First-principles data

Calculations on Zr₂Hf₂C₃N [R3m] with MACE-MPA-0 (machine-learned potential) yield an elastic tensor component C44 of 190.9 GPa, a Poisson's ratio (Voigt–Reuss–Hill average) of 0.217, a v_L (polycrystal) of 7.318 km/s, a transverse acoustic velocity v_T in polycrystalline form of 4.399 km/s and a Debye temperature Θ_D from the average sound velocity of 622.1 K.
Calculations on RuCo [P3m1] (+2% biaxial strain in the (0001) plane, other dimensions held) with MACE-MPA-0 (machine-learned potential) yield an elastic strain energy of 17.97 meV per atom and a mean biaxial stress (tension positive) of 11.03 GPa.
With HSE06@PBE, we obtain for Al₂Ga₂P₃As [Cm] (+0.5% uniaxial strain along [001]) a computed E_gap of 1.94 eV.
Calculations on α-quartz-type GaAsO4 [P3121] with PBEsol yield an a-axis length of 5.005 angstrom, a unit-cell edge length c of 11.49 angstrom, a crystal density of 4.169 g/cm³, a nearest-neighbor distance averaged over all atoms of 1.729 angstrom, a shortest O–neighbor distance in the first coordination shell of 1.706 angstrom and a maximum first-shell bond length around oxygen of 1.843 angstrom. In experiments on it, a = 4.993, c = 11.366 Å (293 K, diffraction) and the density is 4.2 g/cm³ (hexagonal).
Calculations on cubic trivanadium silicide (-2% biaxial strain in the (001) plane) with PBE yield a crystal density of 5.889 g/cm³, a nearest-neighbor distance averaged over all atoms of 2.364 angstrom, a shortest V–neighbor distance in the first coordination shell of 2.231 angstrom, a maximum first-shell bond length around vanadium of 2.932 angstrom and an out-of-plane strain ε_⊥ for the (001) orientation of 2.162 %. When unstrained V3Si (Pm-3n) is measured, the density is 5.74 g/cm³ (specific gravity).
Calculations on a two-dimensional structure of ordered Ta₀.₅Nb₀.₅S₂ with PBE yield a computed E_gap of 0.00 eV.
Calculations on ReMoTe₄ [Cm] (-0.5% uniaxial strain along [010]) with PBE+D3(BJ) yield a DOS within ~0.2 eV of E_F of 0.420 states/eV per atom, an elastic strain energy of 0.129 meV per atom and a stress along the uniaxial loading direction (positive for tension) of -0.520 GPa.
With r²SCAN+D3(BJ)-ATM, we obtain for beta-cristobalite-type germanium dioxide [I4̄2d] an average volume per atom of 15.7 Å^3/atom. Experimentally, GeO2 (P42/mnm) has a volume of 9.26 Å³/atom (diffraction).
Calculations on Ga₄PAs₂Sb [Amm2] (+2% uniaxial strain along [010], other dimensions held) with PBE yield a nearest-neighbor distance averaged over all atoms of 2.483 angstrom, a shortest Sb–neighbor distance in the first coordination shell of 2.600 angstrom and a maximum first-shell bond length around antimony of 2.649 angstrom.
Calculations on Sn₂CuAu [R3] (+2% biaxial strain in the (0001) plane) with r2SCAN yield an average volume per atom of 21.5 Å^3/atom.
Calculations on 2H-silicon carbide (+1.2% uniaxial strain along [1-100]) with PBEsol+D3 yield a computed lowest direct band-gap energy E_dir of 3.730 eV. As measured, unstrained SiC (3C, F-43m) has a smallest direct gap of 6.0 eV (298 K).
Calculations on HfZr5N6 [P2/m] (+1.2% biaxial strain in the (001) plane) with PBEsol yield a maximum first-shell bond length around zirconium of 2.313 angstrom and an out-of-plane strain ε_⊥ for the (001) orientation of -0.970 %.